First-principles data

Q: What does DFT (r2SCAN) give for ordered BeTe₀.₆Se₀.₄ (space group C2)?
A: The net magnetic moment is 0.00 μB per atom.

Task: estimate the r²SCAN+rVV10 result for PbTm₂Te (space group I4₁/amd).
Answer: volume 28.7 Å³ per atom

Task: estimate the PET-OMat, anharmonic (SCPH), on a structure that the potential relaxed and DFT didn't result for Al₁₆CoTi₁₆Hf₁₅ (space group P3̄m1) (temperature: 300).
Answer: lowest static frequency in the superlattice at 300 K by SCPH in a learned potential 32 cm⁻¹, static frequency of the softest mode that doubles the cell at 300 K by SCPH in a learned potential 36 cm⁻¹, anharmonicity σ, with zero-point motion, at 300 K by SCPH in a learned potential 0.19, vibrational free energy at 300 K by SCPH in a learned potential -13.5 meV per atom and anharmonicity σ, without zero-point motion, at 300 K by SCPH in a learned potential 0.18

Q: What does DD-r²SCANH with spin-orbit coupling give for strontium silicofluoride (space group R3̄m)?
A: The calculated band gap is 13.98 eV.

Task: estimate the DFT (r2SCAN) result for copper disulphide (space group Pnnm).
Answer: shear modulus 35 GPa and Young's modulus 92 GPa

Task: estimate the DFT (r2SCAN) result for an isolated Pd solute atom in MoTi₅N₆ (space group C2/m).
Answer: heat of solution of Pd 2.84 eV, heat of solution of Pd at saturation 3.01 eV and change of volume by one atom of Pd 4.0 Å³

Task: estimate the DFT (r2SCAN) result for melilite-type MgBa₂Ge₂O₇.
Answer: net magnetic moment 0.00 μB per atom

Q: What does DFT (r2SCAN) give for V₂ZrCaO₈ (space group I4̄m2)?
A: The electronic permittivity by r2SCAN is 4.39.

Q: What does r²SCAN+rVV10 give for ordered Hf₀.₅Zr₀.₅Os (space group Fm3̄m)?
A: The volume is 17.1 Å³ per atom.

Task: estimate the hybrid DFT (HSE06) result for tetragonal double perovskite strontium zinc tungstate.
Answer: calculated least direct gap 4.81 eV, density 6.92 g/cm³ and energy above competing phases 1 meV/atom

Q: What does DFT (r2SCAN) give for the (100) surface of defect chalcopyrite CdAl2S4 (space group I-4)?
A: The surface energy is 0.66 J/m².

Task: estimate the r²SCAN+rVV10, with faces that a learned potential relaxed and DFT didn't result for ZrSnTe4 (space group Cmc21).
Answer: formation energy of a 5 nm particle, from slabs that a learned potential relaxed and DFT didn't -0.538 eV per atom

Q: What does DFT (r2SCAN) give for NdScGe (space group I4/mmm)?
A: The bulk modulus is 71 GPa.

Q: What does RPBE give for Ti₂Ge (space group I4/mcm) (slab: large) (remark: +1.66 eV on another face)?
A: The adsorption energy of H less that of N by RPBE is 2.023 eV.

Q: What does DD-r²SCANH with spin-orbit coupling give for ordered Hg₀.₇₅Zn₀.₂₅S (space group P4̄3m)?
A: The excess of the least direct gap over the band gap by DD-r2SCANH is 0.00 eV.

Task: estimate the DFT (r2SCAN) result for Sn₂K₄Si₃O₁₂ (space group R3̄c).
Answer: net magnetic moment 0.00 μB per atom

Q: What does r²SCAN+rVV10 give for a (112̄)-oriented Na₃BN₂ surface (space group P2₁/c)?
A: The surface energy is 0.73 J/m².

Q: What does r²SCAN+rVV10 give for In₃YS₆ (space group P2₁/m)?
A: The volume is 21.4 Å³ per atom.

Task: estimate the a Pourbaix diagram (r²SCAN, with tabulated energies of ions and oxides) result for Ni₅B₂ (space group C2/c) (pH: 7).
Answer: driving force to decompose in water at pH 7 and 0 V 0.60 eV per atom, share of its atoms other than O and H that dissolve or leave as gas at pH 7 and 0 V 29 % and volume of the solids with oxygen that it turns into at pH 7 and 0 V, over its own 0.0

Q: What does DFT (r2SCAN) give for Ni₈FeLaGe₄ (space group Fmm2)?
A: The bulk modulus is 160 GPa.

Task: estimate the r²SCAN+rVV10 result for Ga₃Cu₃Te₄Se₂ (space group C2).
Answer: formation energy -0.38 eV per atom

Q: What does r²SCAN+rVV10 give for TiBa₁₅P₄₈ (space group P1)?
A: The volume is 24.7 Å³ per atom.

Q: What does DFT (r2SCAN) give for A15 Mo3Si (space group Pm-3n)?
A: The bulk modulus is 265 GPa.

Task: estimate the r²SCAN+rVV10 result for a (100)-oriented SnBeCu₂Te₄ surface (space group I4̄).
Answer: surface energy 0.64 J/m²